We ran MACE-MPA-0 (machine-learned potential) on Co2P (space group Fm-3m, No. 225) and found that its wavenumber of the lowest-lying optical phonon at the Brillouin zone centre (negative if imaginary) is 281.5 cm⁻¹.
When Sn3ZrS4Se4 (space group P-3m1, No. 164) (in the unit cell of Sn3GeS4Se4) is calculated with rev-vdW-DF2, the electron effective mass is 0.44 mₑ.
When VNbSi2 (space group R-3m, No. 166) is calculated with PET-OMat-S (machine-learned potential), the B0 is 152 GPa.
Experiment gives TaC (Fm-3m) a volume of 11.04 Å³/atom (diffraction). We ran DFT (LDA) on rock-salt TaC (space group Fm-3m, No. 225) and found that its mean atomic volume is 10.8 Å³/atom.
When H2TaSbS6 (space group R3, No. 146) is calculated with DFT (LDA) (remark: doubtful: it relaxed to a cell whose proportions differ from the given one's by over 8%), the theoretical band gap is 0.00 eV.
We ran LAK on Au (space group Im-3m, No. 229) and found that its D(E) averaged from about 0.2 eV below to about 0.2 eV above EF is 0.270 states/eV per atom, its mean Fermi speed is 14.90 10⁵ m/s, its c11 is 94.58 GPa, its c12 is 100.9 GPa and its c44 is 33.43 GPa.
In experiments on unstrained CdTe (phase not stated), the band gap is 1.5 eV (rounded value). We ran DFT-PBEsol on CdTe (space group P6422, No. 181) (uniaxial strain ∥ [0001]: +2%) (remark: doubtful: the gap is so narrow that the bands may be crossed or inverted) and found that its theoretical band gap is 0.03 eV.
We ran DFT-r2SCAN on CoNiTi2O6 (space group R3) (remark: not the ground state) and found that its magnetic moment is 0.50 μB/atom.
We ran MACE-MPA-0 (machine-learned potential) on HfTiNi2Si4 (space group Pm, No. 6) (uniaxial strain ∥ [100]: -1%) and found that its strain-induced change in total energy is 0.673 meV atom⁻¹ and its uniaxial stress (tension positive) is -1.501 GPa.
We ran DFT-PBE on In5AlP6 (space group P3m1, No. 156) and found that its electron effective mass is 0.06 mₑ.
We ran SevenNet-l3i5+D3(BJ) (machine-learned potential) on AlYSc2O6 (space group R32, No. 155) and found that its ΔEf is -3.26 eV/atom.
We ran DFT-r2SCAN on LiSbSe2 (space group I41/amd) (+1.5% biaxial strain in the (100) plane, other dimensions held) and found that its mean nearest-neighbor separation is 2.829 angstrom, its min. Se–1NN distance is 2.829 angstrom and its distance from selenium to the furthest atom in its first coordination sphere is 2.977 angstrom.
We ran MACE-MPA-0 (machine-learned potential) on Ga2AlAs3 (space group P3m1) (+1% uniaxial strain along [11-20]) and found that its strain-induced change in total energy is 0.672 meV atom⁻¹ and its uniaxial stress (tension positive) is 0.909 GPa.
When Cs2Sr2Cl3I3 (space group P-4m2, No. 115) is calculated with DFT-PBEsol, the mean atomic volume is 42.8 Å³/atom.
When AuSn2Sb2 (space group Aea2, No. 41) (ε_biax = -2% in the (001) plane) is calculated with SevenNet-0 (machine-learned potential), the strain-induced change in total energy is 1.813 meV atom⁻¹ and the mean biaxial stress (tension positive) is -0.486 GPa.
When a sheet of GeSb2Se4 (-1.6% biaxial strain in its plane) is calculated with rev-vdW-DF2 (remark: doubtful), the E_vac − E_CBM is 4.70 eV.
We ran DFT-PBEsol on wurtzite GeC (space group P63mc, No. 186) and found that its mean atomic volume is 11.9 Å³/atom.
When CdZnS2 (space group P3m1, No. 156) is calculated with DFT-PBE, the shear modulus (VRH average) is 22.65 GPa, the VRH Young's modulus is 60.22 GPa, the c11 is 87.00 GPa, the c12 is 44.29 GPa and the c13 is 38.83 GPa.
When MoAsBr (space group R3m, No. 160) (P = 0.5 GPa) is calculated with PBEsol0, the theoretical band gap is 1.56 eV.
When CoPd3Fe2 (space group Amm2, No. 38) is calculated with PET-OMat-S (machine-learned potential), the shear modulus (VRH average) is 46.01 GPa, the VRH Young's modulus is 124.6 GPa, the Poisson's ratio (Voigt–Reuss–Hill average) is 0.354, the isotropic aggregate VP is 4.541 km/s, the vt (polycrystal) is 2.158 km/s and the θD from elastic constants is 301.9 K.
We ran DFT-PBEsol on WNb2VO8 (space group Pm, No. 6) (remark: doubtful) and found that its magnetic moment is 0.14 μB/atom.
When unstrained NiSi2 (Fm-3m) is measured, the volume is 13.17 Å³/atom (diffraction). When CaF2-type NiSi2 (ε_biax = +1.5% in the (001) plane) is calculated with PET-MAD-S 1.6 (machine-learned potential), the mean atomic volume is 13.1 Å³/atom.
When SnSiO4 (space group Pmn21, No. 31) (Pm atomic arrangement with 33% mixed pairs) is calculated with DFT-HSE06 (remark: doubtful: it includes the strain energy of another functional's geometry), the relative energy vs. Pmn21 ordering is -0.014 meV atom⁻¹.
We ran PET-OMAD-S (machine-learned potential) on Hf4Ti3N7 (space group C2/m, No. 12) (uniaxial strain ∥ [010]: -2%) and found that its strain-induced change in total energy is 4.869 meV atom⁻¹ and its uniaxial stress (tension positive) is -7.420 GPa.